{"compound": "ZnBr2", "space_group": "P-3m1, No. 164", "method": "DFT-HSE06", "computed Eg^dir [eV]": 4.300}
{"compound": "ZnSiO3", "space_group": "Pmma, No. 51", "method": "DFT-HSE06", "computed Eg^dir [eV]": 4.601}
{"compound": "Sr2BiSbO6", "space_group": "R-3, No. 148", "system": "at 4 GPa", "method": "N12-SX", "computed Eg^dir [eV]": 4.369}
{"compound": "C7H6Cl4N2O2", "space_group": "Cc, No. 9", "system": "at 4 GPa", "method": "DSH", "computed Eg^dir [eV]": 5.247}
{"compound": "Ba3VN3", "space_group": "Cmcm", "method": "DFT-HSE06", "computed Eg^dir [eV]": 0.947}
{"compound": "PbHfO3", "space_group": "Amm2", "system": "on the lattice of PbTiO3", "method": "PBEsol+U", "computed Eg^dir [eV]": 2.659, "experimental value": "unstrained PbHfO3 (perovskite, Pbam): band gap 3.4 eV (optical measurement)"}
{"compound": "YLuZn2P2O2", "space_group": "P2/m", "method": "WC", "computed Eg^dir [eV]": 1.024}
{"compound": "K2SBr3F3", "space_group": "Fmm2", "method": "DFT-PBEsol", "computed Eg^dir [eV]": 1.905}
{"compound": "C12H4F4Cl2Se2", "space_group": "P-1", "system": "-1.5% uniaxial strain along [010]", "method": "DSH", "computed Eg^dir [eV]": 3.963}
{"compound": "Cu2CdSiSe4", "space_group": "I-42m, No. 121", "system": "on the lattice of Cu2CdGeSe4", "method": "DFT-HSE06", "computed Eg^dir [eV]": 1.437, "median optical transition energy [eV]": 5.484}
{"compound": "PdGeS2Se", "space_group": "C2/m, No. 12", "system": "+0.75% biaxial strain in the (010) plane", "method": "DFT-HSE06", "computed Eg^dir [eV]": 2.326}
{"compound": "Ca4ZnTe4S", "space_group": "Immm, No. 71", "method": "GW (G0W0@r2SCAN)", "computed Eg^dir [eV]": 2.464}
{"compound": "C26H18N4Ni", "space_group": "Cmc21, No. 36", "method": "DFT-HSE06", "computed Eg^dir [eV]": 2.227, "direction-averaged hole mass mh (harmonic mean) [m0]": 2.380}
{"compound": "Al4SnSe8", "space_group": "R3m", "method": "WC", "remark": "doubtful: the gap is so narrow that the bands may be crossed or inverted", "computed Eg^dir [eV]": 0.091}
{"compound": "CaIn2Te4", "space_group": "I422", "method": "DFT-PBEsol", "computed Eg^dir [eV]": 0.840}
{"compound": "SiCl2F3I", "space_group": "Cmce, No. 64", "system": "at 2 GPa", "method": "r2SCAN+D4+SOC", "computed Eg^dir [eV]": 2.638}